Simulation summary

rev-vdW-DF2 run on scandium thallium indium chloride (ScTl₂InCl₆) in R3, under uniaxial strain of -3% in the [11̄00] direction finished: calculated band gap = 2.5 eV
N12 run on LiScSn2O6 in R3, -1.2% uniaxial strain along [0001] finished: energy relative to the unstrained cell = 1.101 meV/atom, uniaxial stress, positive in tension = -2.242 GPa
rVV10 run on ZrSn₂Se₄Te₂ in P3m1 finished: density of states within about 0.2 eV of the Fermi level = 0.238 states/eV per atom
LDA run on intermetallic NbTiMn₄ in F4̄3m finished: net moment = 0.0 μB/atom
MS-B86bl run on ZrTi₂Se₃H₃I₃ in Cm (remark: doubtful: it includes the strain energy of another functional's geometry) finished: energy of formation = -0.7 eV/atom
r2SCAN+D3(BJ)-ATM run on Ba2BiNbO6 in R-3 finished: static permittivity = 256
r2SCAN run on CsIrS2 in P-3m1 finished: lowest optical phonon at the zone centre (negative if imaginary) = 56.17 cm⁻¹, mean electronic relative permittivity = 8.041, long-wavelength refractive index (mean over directions) = 2.836
PET-OMat-S (machine-learned potential) run on strontium copper lead telluride (Sr₂CuPbTe₄) in P2/m (remark: without LO-TO splitting) finished: top optical phonon = 154 cm-1
HSE06 run on InAl₃P₂Sb₂ in R3m, (0001)-plane biaxial strain: +1.5% (remark: without LO-TO splitting) finished: top optical phonon = 434 cm-1
PBEsol run on tantalum nitride (TaN) in Pm3̄m finished: volume = 12 Å³/atom; vs observed: TaN (P6/mmm): volume 11.31 Å³/atom (diffraction)
rigid-ion Morse (force field) run on ZrGeO₄ in I4₁/a, (100)-plane biaxial strain: +1.6% finished: volume = 11 Å³/atom; vs observed: unstrained ZrGeO4 (I41/a): volume 10.41 Å³/atom (diffraction)
r2SCAN+SOC run on NaYO2 in P63/mmc, -2% uniaxial strain along [11-20] finished: energy relative to the unstrained cell = 3.762 meV/atom, uniaxial stress, positive in tension = -4.336 GPa
PBEsol run on tungsten aluminum gallium sulfide (W₂AlGaS₈) in Cm finished: energy of formation = -0.6 eV/atom
PBEsol run on elpasolite NaK₂AlF₆ finished: calculated band gap = 7.0 eV
HSE06 run on SrPt₂GeAl in I4̄m2 finished: energy of formation = -0.9 eV/atom
r2SCAN+rVV10 run on intermetallic Y₂RuNi in P4/mmm (remark: doubtful) finished: mean Fermi velocity = 4.545 10⁵ m/s
r2SCAN run on intermetallic ScTiAg₈ in P4/m (remark: without LO-TO splitting) finished: top optical phonon = 216 cm-1
LDA run on tantalum tungsten nitride (TaWN) in P4/nmm finished: energy of formation = -1.0 eV/atom
r2SCAN run on zirconium titanium vanadium oxide (Zr₂Ti₃VO₂) in Imm2, [010] axis strained by -3.6%, remaining dimensions unchanged finished: density of states within about 0.2 eV of the Fermi level = 0.568 states/eV per atom, energy relative to the unstrained cell = 17.56 meV/atom, uniaxial stress, positive in tension = -11.12 GPa
PET-OMat-S (machine-learned potential) run on manganese arsenide (Mn₂As) in P4/nmm, under uniaxial strain of +3% in the [100] direction (remark: without LO-TO splitting) finished: top optical phonon = 303 cm-1
HSE06 run on gold indium antimonide (Au₃InSb₂) in I4/mmm finished: energy of formation = -0.1 eV/atom
MACE-MPA-0 (machine-learned potential) run on Ga₄SbPBi₂ in I4̄ (remark: without LO-TO splitting) finished: top optical phonon = 318 cm-1
r2SCAN+rVV10 run on lanthanum indium iron oxide (La₂InFeO₆) in R3̄ (remark: not the ground state; doubtful) finished: mean electron mass = 4.32 m_e
HISS run on intermetallic W₅Ag in Cmmm finished: density of states within about 0.2 eV of the Fermi level = 0.488 states/eV per atom, shear modulus (Hill average) = 97.24 GPa, Young's modulus (Hill average) = 263.0 GPa, Poisson's ratio (Hill average) = 0.352, longitudinal speed of sound in a polycrystal = 4.899 km/s, transverse speed of sound in a polycrystal = 2.340 km/s
r2SCAN run on Bi2Ti4O11 in C2/m, -1% uniaxial strain along [010] finished: energy relative to the unstrained cell = 0.959 meV/atom, uniaxial stress, positive in tension = -2.499 GPa
LDA run on SnZn4Se2Te3 in R3m (remark: doubtful: it includes the strain energy of another functional's geometry) finished: energy of formation = -0.2 eV/atom
r2SCAN run on Cd7S5Se2 in R3m finished: volume = 26 Å³/atom
HSE06 run on Cd₄SSe₂Te in R3m finished: calculated smallest direct gap = 0.825 eV, hole mass (harmonic mean over directions) = 0.309 m_e
GFN1-xTB (tight binding) run on C in R3̄m, +2.4% shear deformation between [11̄00] and [0001] (remark: doubtful: the k-mesh, or the interpolation on it, may be too coarse; without LO-TO splitting) finished: top optical phonon = 1516 cm-1; vs observed: unstrained C (diamond, Fd-3m): highest zone-centre phonon 1332 cm⁻¹ (single crystal, T2g, Raman)
PBEsol run on Ta4Pd5Au in Cmmm finished: lowest optical phonon at the zone centre (negative if imaginary) = 78.02 cm⁻¹
HSE06 run on gold copper gallium oxide (AuCuGa₂O₄) in P6̄m2 finished: bulk modulus = 174 GPa
PBEsol run on cesium indium bromide (CsInBr₂) in R3̄m (remark: doubtful) finished: hole mass (harmonic mean over directions) = 1.323 m_e